* rock-salt calcium monoselenide, +3% uniaxial strain along [001]: GW (G0W0 from PBE) calculated smallest direct gap 4.616 eV; vs experimental value: unstrained CaSe (Fm-3m): smallest direct gap 4.9 eV (at an unstated temperature)
* D019 Ti3Ga in P63/mmc: PET-OMAD-S (machine-learned potential) Hill shear modulus 57.84 GPa, Hill Young's modulus E$_{H}$ 150.9 GPa, elastic stiffness c11 202.6 GPa, elastic stiffness c12 122.8 GPa, elastic stiffness c13 74.23 GPa, elastic stiffness c33 213.3 GPa
* L12 Pd$_{3}$La in #221, -3.6% biaxial strain in the (001) plane, other dimensions held: r2SCAN meta-GGA ρ$_{0}$ × λ (∥ c) 17.84 10⁻¹⁶ Ω m², E$_{strained}$ − E$_{unstrained}$ 43.76 meV per atom, ⟨σ$_{∥}$⟩ (tension positive) -11.66 GPa
* potassium fluoride (KF) in #225, at 10 GPa: LDA (VWN) calculated smallest direct gap 7.048 eV; vs experimental value: KF (rocksalt, Fm-3m) at ambient pressure: band gap 10.9 eV (80 K, direct, Γ15(3/2)-Γ1 interband threshold, optical absorption)